Calculated properties

We ran HISS on rock salt gallium telluride [Fm-3m, no. 225] (applied [001]–[110] shear of +6.75%) (remark: without LO-TO splitting) and found that its top zone-centre optical mode is 73 1/cm. Measurements on unstrained GaTe (monoclinic layered, C2/m) find a highest zone-centre phonon of 280 cm⁻¹ (300 K, Raman spectroscopy).

When Al3 As1 P1 Sb1 [P3m1, no. 156] is calculated with DFT-PBEsol, the computed band gap is 0.21 eV.

When InGa4As5 [R3m] is calculated with vdW-DF3-opt2 (remark: doubtful: it includes the strain energy of another functional's geometry), the formation enthalpy is -0.27 eV/atom.

When In1 Rh2 Ru1 [Fm-3m, no. 225] is calculated with DFT-PBEsol, the volume is 15.2 Å³/atom.